DFT results

SrFe₂As₂ (space group I4/mmm)
functional: rVV10
lattice constant a: 3.952 Å
lattice constant c: 12.324 Å
measured: a = 3.92, c = 12.36 Å (tetragonal, 298 K)

MoBr₃ (space group Pmmn)
functional: revPBE
remark: it relaxed far from the starting structure
theoretical band gap: 1.56 eV

Ba₃Gd₂P₄S₁₆ (space group Pbcn)
functional: BEEF-vdW
remark: in its own antiferromagnetic order
net magnetic moment: 0.00 μB/atom

Sr₂CuO₂Cl₂ (space group I4/mmm), structure relaxed at the r²SCAN level
functional: r²SCAN with independent particles and G0W0's gap
electronic permittivity: 4.48
measured: electronic permittivity 3.8 (quoted experimental value)

rutile MnF₂ (space group P4₂/mnm)
functional: revPBE
bulk modulus: 74 GPa
measured: bulk modulus 88.8 GPa (rutile, 300 K, adiabatic, Hill average of single-crystal constants, pulse ultrasonic)

hercynite (FeAl₂O₄)
functional: AM05
lattice constant a: 8.136 Å
measured: a = 8.1 Å (spinel, 298 K)

rock-salt LiH
functional: r²SCAN0
volume: 8.0 Å³/atom
measured: volume 8.16 Å³/atom (diffraction)

CaSiN2 (space group Pbca)
functional: r²SCANh
formation energy: -1.44 eV/atom

rock-salt BaS (space group Fm-3m)
functional: HSE06+D3
theoretical band gap: 3.06 eV
measured: band gap 3.81 eV (NaCl structure, 2 K, indirect, X-Gamma)

SbF₃ (space group Ama2)
functional: PET-OMat (a learned potential that was trained on PBE), at its own relaxed structure and not DFT's
formation energy: -2.34 eV/atom
measured: formation enthalpy -915.5 kJ/mol (orthorhombic, 298 K)

ErPt2 (space group Fd-3m)
functional: revTPSS
formation energy: -1.09 eV/atom
measured: formation enthalpy -323.3 kJ/mol (powder, direct synthesis calorimetry)

lacunar spinel GaV₄S₈ (space group F4̄3m)
functional: OFR2
lattice constant a: 9.581 Å
measured: a = 9.665 Å (295 K, synchrotron powder X-ray diffraction)

GdRh₂ (space group Fd3̄m)
functional: r²SCAN+D4
lattice constant a: 7.497 Å
measured: a = 7.514 Å (C15 Cu2Mg type)

NaGe₃P₃ (space group Pmc2₁)
functional: HSE06
formation energy: -0.21 eV/atom

Heusler Co2MnSi (space group Fm-3m)
functional: revPBE
lattice constant a: 5.659 Å
measured: a = 5.654 Å (L21, 298 K)

Ba₃NiTa₂O₉ (space group P3̄m1)
functional: PBE0
theoretical band gap: 5.76 eV

RbCuZrS₃ (space group Cmcm)
functional: vdW-DF3-opt2
formation energy: -1.38 eV/atom

MgBr2 (space group P-3m1)
functional: r²SCAN
formation energy: -1.72 eV/atom
measured: formation enthalpy -524.3 kJ/mol, or -1.811 eV/atom (hexagonal, 298 K)

Zr₂Co (space group I4/mcm)
functional: revPBE+D3
formation energy: -0.28 eV/atom
measured: formation enthalpy -79.3 kJ/mol (by direct synthesis calorimetry)

VMoO₅ (space group P4/n)
functional: r²SCANh
formation energy: -2.33 eV/atom

Pb7Bi4Se13 (space group C2/m)
functional: r²SCAN
lattice constant a: 14.204 Å
lattice constant b: 4.255 Å
lattice constant c: 23.872 Å
cell angle β: 96.78 degrees
measured: a = 13.991, b = 4.262, c = 23.432 Å (300 K, on the paper's own axes)

calcium ferrite-type SrIn₂O₄, structure relaxed at the r²SCAN level
functional: GLLB-SC
theoretical least direct gap: 4.10 eV
measured: band gap 3.67 eV (orthorhombic, powder, diffuse reflectance)

β-Ga2O3 (space group C2/m)
functional: PBE
elastic constant C33: 309 GPa
elastic constant C44: 43.0 GPa
elastic constant C66: 89.0 GPa

wolframite-type NiWO₄
functional: optB88-vdW
lattice constant a: 4.575 Å
lattice constant b: 5.687 Å
lattice constant c: 4.942 Å
cell angle β: 89.90 degrees
measured: a = 4.599, c = 4.907 Å (monoclinic wolframite, diffraction, on the paper's own axes)

cerussite (PbCO3) (space group Pnma)
functional: optB88-vdW
formation energy: -1.53 eV/atom
measured: formation enthalpy -700 kJ/mol, or -1.451 eV/atom (cerussite, 298 K)

Heusler Pd₂TiSn
functional: vdW-DF2
lattice constant a: 6.649 Å
measured: a = 6.335 Å (cubic MnCu2Al-type full Heusler, 300 K, powder XRD)

full-Heusler Ni₂HfSn (space group Fm3̄m)
functional: r²SCAN0
lattice constant a: 6.197 Å
measured: a = 6.24 Å (diffraction)

A15 Nb₃Ge (space group Pm3̄n)
functional: rev-vdW-DF2
formation energy: -0.28 eV/atom

BaGd2ZnO5 (space group Pnma)
functional: revPBE+D3
theoretical band gap: 2.77 eV

CdSiP2 (space group I-42d)
functional: r²SCAN+D3
volume: 20.9 Å³/atom

C15 LuRh2 (space group Fd-3m)
functional: PBE
formation energy: -0.73 eV/atom

ZnCr2Se4 (space group Fd-3m)
functional: HSE06+D3
remark: D3 may have made this false
theoretical band gap: 1.04 eV
measured: band gap 1.3 eV (295 K, optical)